| compound | space group | case | method | remark | result | measured |
|---|---|---|---|---|---|---|
| TaNb2Ag6In3 | Cmmm | - | BEEF-vdW | - | computed bandgap energy 0.00 eV | - |
| zinc diarsenide | Pna21 | - | LDA | - | mean atomic volume 22.5 Å³ per atom | ZnAs2 (P21/c): volume = 23.29 Å³/atom (diffraction) |
| corundum-type diindium trisulfide | - | +0.5% biaxial strain in the (10-10) plane | r2SCAN | - | mean atomic volume 22.4 Å³ per atom | unstrained In2S3 (R-3c): volume = 21.83 Å³/atom (diffraction) |
| MgCdPb2Sb4 | I-4 | - | r2SCAN | - | ρ 5.898 g/cc; avg. NN distance r_NN 2.850 Å; lattice constant a 6.633 Å; c-axis length 13.29 Å; average nearest-neighbor distance at the 4-coordinate Sb site 2.874 Å | - |
| GdSc4 | I4/mmm | - | PBEsol+SOC | not the ground state | magnetic moment per atom 1.40 μ_B/atom | - |
| BeZn3Te4 | P-43m | -0.75% biaxial strain in the (111) plane | PBEsol | - | E_strain 1.164 meV atom⁻¹; average in-plane stress (tensile positive) -0.870 GPa | - |
| VMoC2 | R3m | - | PBEsol | - | direction-averaged ρλ 9.993 10⁻¹⁶ Ω m²; resistivity–mean free path product in the basal plane 12.26 10⁻¹⁶ Ω m²; c-axis resistivity–mean free path product 7.297 10⁻¹⁶ Ω m²; VRH Poisson's ratio 0.238; polycrystalline longitudinal elastic wave velocity v_l 9.234 km/s; shear sound speed (polycrystalline) 5.412 km/s | - |
| AuCu2VSe4 | P-42m | - | r2SCANh | - | computed E_g^dir 1.712 eV | - |